Computed values

GGA-PBEsol gives Zr2TiSnO8 in Pmma a volume of 12.0 Å³ per atom. GGA-PBEsol gives Ru3Ta in P63/mmc, #194 a volume of 14.3 Å³ per atom. PET-OMat-S (machine-learned potential) gives BiCsN in C2/m, #12 (remark: doubtful: it relaxed to a cell whose proportions differ from the given one's by over 8%) a volume of 42.4 Å³ per atom. GGA-PBEsol predicts that Bi2Ca2SSr2 in Fmmm, #69 has a volume of 33.0 Å³ per atom. GGA-PBEsol gives Cs2S in Pnma, #62 a volume of 38.5 Å³ per atom. In the lab, it shows a volume of 39.93 Å³/atom (diffraction). r²SCAN gives C2Y3 in P-3m1, #164 a volume of 21.3 Å³ per atom. MACE-MPA-0 (machine-learned potential) gives Ru3Rh5 in Pmm2 a volume of 13.9 Å³ per atom. r²SCAN predicts that Ca4AuSnN2 in Amm2 has a volume of 21.0 Å³ per atom.